We ran r²SCAN+U on Ni$_{3}$F$_{8}$ (P2, #3) and found that its volume is 11.4 Å³/atom.
When CdFe$_{2}$CrO$_{6}$ (P1, #1) is calculated with r²SCAN+U, the volume is 10.7 Å³/atom.
We ran DFT (r2SCAN) on Li$_{7}$Mn$_{3}$P$_{5}$ (C2, #5) and found that its volume is 16.4 Å³/atom.
We ran DFT (r2SCAN) on Sr$_{2}$Ca$_{2}$Mg$_{7}$N$_{8}$ (P3m1, #156) and found that its volume is 13.5 Å³/atom.
We ran DFT (r2SCAN) on Co$_{3}$Ga$_{2}$Al (P4/mmm, #123) and found that its volume is 11.6 Å³/atom.
Experiment gives NbMnSi (P-62m) a volume of 14.07 Å³/atom (diffraction). When NbMnSi (P-62m) is calculated with DFT (r2SCAN), the volume is 14.4 Å³/atom.
When Li$_{5}$Mn$_{2}$BiP$_{2}$ (I4/mmm, #139) is calculated with r²SCAN+rVV10, the volume is 16.9 Å³/atom.
We ran r²SCANh on chalcopyrite cadmium silicon phosphide and found that its volume is 21.1 Å³/atom.
When the thulium nickel boride TmNi2B2 (#15) (without spin polarization) is calculated with DFT (PBE), the volume is 11.9 Å³/atom.
We ran r²SCAN+U on Mg$_{2}$NiCo$_{2}$O$_{5}$ (P$\bar{1}$, #2) and found that its volume is 9.4 Å³/atom.
When Pu$_{2}$RuAg (P4/mmm, #123) is calculated with DFT (PBE), the volume is 21.7 Å³/atom.
When Rb$_{2}$BiCl$_{4}$ (I4/mcm, #140) is calculated with DFT (r2SCAN), the volume is 34.5 Å³/atom.